formula	symmetry	case	theory	volume [Å³/atom]	experiment
monoclinic C5H5FAtN	P21/m	-	rVV10	13.9	-
monoclinic ZrTa3Pt2Ge4	Cm	under uniaxial strain of -0.5% in the [001] direction	PET-OMAD-S (machine-learned potential)	16.5	-
tetragonal Sc4CoRu3C8	I-42m	-	HSE06	11.1	-
C23H25NO4	P-1	at 2 GPa	LDA	7.8	C23H25NO4 (P-1) at ambient pressure: volume 9.66 Å³/atom (173 K, diffraction)